{"formula": "orthorhombic Ca1 Cd1 Mg1", "sg": "Imma, No. 74", "xc": "PBEsol", "average volume per atom [Å³/atom]": 25.4}
{"formula": "tetragonal O1 Tl2", "sg": "P42/mnm, No. 136", "xc": "rev-vdW-DF2", "ΔE_f [eV atom⁻¹]": -0.41, "measured": "O1 Tl2 (R-3m): formation enthalpy = -42.24 kcal/mol"}
{"formula": "CsSnBiAs2", "sg": "P3m1", "xc": "r2SCAN+rVV10", "theoretical density [g/cc]": 6.26, "E_hull (compound itself excluded from the hull) [meV per atom]": 40, "energy of cohesion [eV atom⁻¹]": 2.90}
{"formula": "tetragonal Cs5 La1 Te8", "sg": "I-4, No. 82", "case": "temperature: 300", "xc": "r2SCAN+rVV10", "relative weight of four-phonon processes in the scattering of heat-conducting phonons at 300 K (r2SCAN Boltzmann transport) [%]": 14, "phonon mean free path at which the normalized cumulative κ_L reaches 0.5 (BTE with r2SCAN, T = 300 K) [nm]": 7.4}
{"formula": "orthorhombic Cd1 Hg1 Rh1", "sg": "Pmmm, No. 47", "xc": "PBEsol", "intrinsic resistivity at 300 K [μΩ cm]": 5.5}
{"formula": "rhombohedral As2 Cu3 K1 Li2", "sg": "R-3m, No. 166", "xc": "r2SCAN+rVV10", "ΔE_f [eV atom⁻¹]": -0.40}
{"formula": "CaNiSiN", "sg": "P4/nmm", "xc": "r²SCAN", "r2SCAN plasma frequency [eV]": 3.48, "r2SCAN square-wire resistivity ρ (w = 8 nm, T = 300 K) [μΩ cm]": 33.8, "phonon contribution to the resistivity at 77 K (Ziman formula, r2SCAN meta-GGA) [μΩ cm]": 2.27, "temperature coefficient of resistivity (TCR) due to electron-phonon scattering at 300 K, calculated with r2SCAN [% per K]": 0.42, "τ_Drude (300 K, r2SCAN) [fs]": 15.1, "resistivity anisotropy ρ_max/ρ_min (r2SCAN)": 2.24}
{"formula": "orthorhombic Cu1 K1 S3 Zr1", "sg": "Cmcm, No. 63", "xc": "HSE06", "computed electronic band gap [eV]": 1.46, "measured": "band gap = 1.4 eV (powder, diffuse reflectance)"}
{"formula": "tetragonal Al1 Na1 Se2", "sg": "I4/mcm, No. 140", "xc": "r2SCAN+rVV10", "min ω_opt(Γ) [cm⁻¹]": 75, "highest zone-centre vibrational frequency including the LO shift [cm⁻¹]": 413}
{"formula": "tetragonal F6 Pb2 Sr1", "sg": "I4/mmm, No. 139", "xc": "HSE06", "computed minimum direct band gap [eV]": 6.08}
{"formula": "orthorhombic Cu3 La1 S2 Sb1", "sg": "Ama2, No. 40", "xc": "r²SCAN", "Fermi velocity [10⁵ m/s]": 5.95}
{"formula": "rock-salt SnSe", "xc": "HSE06+D3", "theoretical density [g/cc]": 6.38, "measured": "SnSe (orthorhombic distorted rock salt, Pnma): density = 6.18 g/cm³ (300 K)"}
{"formula": "Bi2SiO5", "sg": "Cmc21", "xc": "at 0 K, r2SCAN", "largest clamped electro-optic coefficient [pm/V]": 10.61, "clamped Pockels figure of merit n³r maximised over direction [pm/V]": 109.4, "maximum clamped EO figure of merit n³r/ε_r (ε_r in the field direction) [pm/V]": 2.60}
{"formula": "tetragonal Al1 As1 S4", "sg": "I-4, No. 82", "xc": "r2SCAN, averaged at 300 K", "average effective mass of holes [m0]": 1.69}
{"formula": "B2 ZrCo", "sg": "Pm-3m, No. 221", "xc": "r²SCAN", "largest local moment [μB]": 1.50, "magnetisation μ_0M [T]": 0.35, "absolute DOS spin polarization at E_F [%]": 56, "lowest energy among non-FM spin configurations, referenced to FM [meV per magnetic atom]": 17}
{"formula": "tetragonal Cu2 Hg1 I4", "sg": "I-4, No. 82", "case": "gap: HSE06, wavelength: 589, thickness: 500", "xc": "r2SCAN+D4", "computed Kane energy E_P of the lowest direct interband transition [eV]": 1.79}